Simulation summary

Compound & Symmetry & Case & Theory & Calculated smallest direct gap [eV] & measured \\
\hline
CdI$_2$ (cadmium iodide) & - & 2D sheet & hybrid DFT (HSE06) & 3.667 & - \\
MoWSe$_4$ & - & 2D sheet & hybrid DFT (HSE06) & 2.058 & - \\
wurtzite GaP & P63mc & - & hybrid DFT (HSE06) & 2.023 & GaP (wurtzite, P63mc): band gap = 2.13 eV (nanostructure, 4 K) \\
AlB5N6 & P-62m & -4.5% uniaxial strain along [1-100] & GFN1-xTB (tight binding) & 2.005 & - \\
SnGeSeTe & Pm & - & GW (G0W0@PBEsol) & 0.869 & - \\
wurtzite boron nitride & - & -1% [11$\bar{2}$0] uniaxial strain & GW (G0W0@PBE) & 10.32 & BN (hexagonal layered, P63/mmc): smallest direct gap = 6.36 eV (film, 300 K, photocurrent excitation spectroscopy) \\
Y3Al2BN6 & P3m1 & - & HSE06@PBE & 2.854 & - \\
RbSbO2 & C2/c & - & HSE06@PBE & 3.196 & - \\
chalcopyrite magnesium germanium phosphide & - & - & HSE06@PBE & 2.050 & MgGeP2 (sphalerite, F-43m): band gap = 2.0 eV \\
ZrCs$_2$Br$_3$I$_3$ & #160 & +3% biaxial (0001) strain at constant perpendicular cell length & DFT-PBEsol & 2.052 & - \\
WMoTe4 & P-6m2 & at 1 GPa & rev-vdW-DF2 & 0.922 & - \\
Al$_2$InN$_3$ & #71 & - & DFT (LDA) & 2.388 & - \\
Al$_2$GaInSb$_4$ & #8 & - & DFT-PBEsol & 0.394 & - \\
Y$_2$O$_3$ (yttrium oxide) & #167 & -2.4% biaxial (11$\bar{2}$0) strain at constant perpendicular cell length & PBE0@PBE & 7.067 & unstrained Y2O3 (Ia-3): band gap = 5.8 eV \\
NbTaN$_2$ & #44 & - & DFT (r2SCAN) & 0.814 & - \\
alpha-PbO2-type titanium dioxide & - & +2% (100) biaxial strain & AM05 & 2.546 & unstrained TiO2 (anatase, I41/amd): smallest direct gap = 3.5 eV \\